First-principles data

formula	space group	case	functional	remark	result	experimental value
YCd4SbO4	P4/mmm	at a pressure of 5 GPa	DFT-PBEsol	-	mean atomic volume 16.6 A^3/atom	-
CdSb (cadmium antimonide)	Fm-3m	-	DFT-PBE	-	density 7.168 g/cm3; ⟨d_NN⟩ 3.005 Å; lattice parameter along the a axis 6.009 Å; average of the 6 shortest interatomic distances from the Cd site 3.005 Å	CdSb (Pbca): density = 6.92 g/cm³ (300 K)
RuW7	Im-3m	+1.6% [111] uniaxial strain	GFN1-xTB (tight binding)	-	E_strained − E_unstrained 4.730 meV per atom; applied uniaxial stress (σ > 0 for tension) 5.383 GPa	-
NaCuI2O6	Pc	-	MACE-MPA-0 (machine-learned potential)	without LO-TO splitting	highest phonon wavenumber at q = 0 (without LO–TO splitting) 748 1/cm	-
Pt5InSi	P4/mmm	-	DFT-PBE	-	lattice parameter along the a axis 3.993 Å; lattice parameter c 7.150 Å; density 16.29 g/cm3; ⟨d_NN⟩ 2.570 Å	-
Fe3Co2Mn	P-3m1	+1% biaxial strain in the (0001) plane	DFT-PBEsol	-	lattice parameter along the a axis 3.993 Å; lattice parameter c 4.812 Å; density 8.504 g/cm3; ⟨d_NN⟩ 2.403 Å; minimum distance from Co to its nearest neighbors 2.402 Å; distance from Co to its farthest first-shell neighbor 2.442 Å	-
Sc4Mn7Al	P-3m1	-2% uniaxial strain along [11-20]	DFT (r2SCAN)	-	DOS near E_F (about ±0.4 eV) 1.013 states/eV per atom; E_strained − E_unstrained 2.799 meV per atom; applied uniaxial stress (σ > 0 for tension) -3.064 GPa	-
paraelectric LN	-	-	DFT (r2SCAN)	-	calculated VBM–CBM gap 2.91 eV	LiNbO3 (R3c): optical gap = 3.95 eV (taking the gap as indirect, at an unstated temperature, by optical absorption, on a near-stoichiometric single crystal)